Calculated properties

crystal  symmetry  system  functional  remark  result  measured
epsilon-FeSi  P213  -0.8% uniaxial strain along [111]  GW (G0W0@PBEsol)  doubtful: the gap is so narrow that the bands may be crossed or inverted  computed band gap 0.1 eV  unstrained FeSi (B20, P213): band gap 0.06 eV (approximate value)
dhcp palladium  P6_3/mmc  -  GGA-PBEsol  -  volume 15 Å³/atom  Pd (Fm-3m): volume 14.71 Å³/atom (diffraction)
MoNbAg2Al4  Pmm2  -  GGA-PBEsol  -  longest distance from Ag to its first shell of neighbours 2.919 Å  -
ordered InP0.5As0.5  P-4m2  +0.75% [001] uniaxial strain  GFN1-xTB (tight binding)  -  energy relative to the unstrained cell 0.170 meV/atom; uniaxial stress, positive in tension 0.277 GPa  -